Simulation summary

BaRuCl6 in R-3m / r2SCAN+rVV10 / theoretical E_gap 0.57 eV
B2Co3Ta in R-3m / DFT (r2SCAN) / volume 9.5 A^3/atom
Be20Co2Re in Fd-3m / DFT (r2SCAN) / bulk modulus B_0 156 GPa
cubic CoLaO3 / DFT (r2SCAN) / E_form -2.51 eV atom⁻¹; vs measured: CoLaO3 (R-3c): formation enthalpy = -1232 kJ/mol (powder, 298.15 K, acid solution calorimetry)